Calculated properties

Q: What does r²SCAN give for fcc aluminum?
A: The volume is 15.9 Å³/atom.
In the lab, it shows a volume of 16.60 Å³/atom (diffraction).

Task: estimate the optB88-vdW result for TiMoReTe6 (space group No. 8).
Answer: density of states within about 0.2 eV of the Fermi level 0.303 states/eV per atom

Task: estimate the BEEF-vdW result for Cu5AuAg2In6Sn2 (space group No. 42) ((010) plane strained biaxially by +1.2%) (remark: doubtful).
Answer: density of states within about 0.4 eV of the Fermi level 0.312 states/eV per atom

Q: What does HSE06 give for LaCuCoP2 (space group No. 119)?
A: The calculated band gap is 0.00 eV.

Task: estimate the PBEsol result for Cu6GeWSe8 (space group F-43m).
Answer: formation energy -0.27 eV/atom

Q: What does PBEsol give for Au8Li (space group No. 139)?
A: The volume is 16.5 Å³/atom.

Q: What does MACE-MPA-0 (machine-learned potential) give for Sc3Sb2Te (space group No. 194)?
A: The lowest optical phonon at the zone centre (negative if imaginary) is 48.22 cm⁻¹.

Task: estimate the PBEsol+U result for NiWO4 (space group P2/c) (spins up-down-up-down).
Answer: magnetic moment 0.00 μB/atom

Q: What does MACE-MPA-0 (machine-learned potential) give for Co2CrGaO6 (space group R3) (+0.8% biaxial strain in the (0001) plane)?
A: The volume is 9.8 Å³/atom.

Q: What does PBEsol give for Pd7Ni3 (space group No. 12)?
A: The density of states within about 0.2 eV of the Fermi level is 1.674 states/eV per atom, the spin polarisation near the Fermi level is -59.01 % and the largest spin moment on one atom is 0.830 μB.

Task: estimate the r²SCAN result for Ce2AgAuSi2 (space group P3m1).
Answer: formation energy -0.68 eV/atom

Task: estimate the optB88-vdW result for Ba2Mg4GaSn3 (space group P-4m2) (+0.5% uniaxial strain along [001]).
Answer: density of states within about 0.2 eV of the Fermi level 0.374 states/eV per atom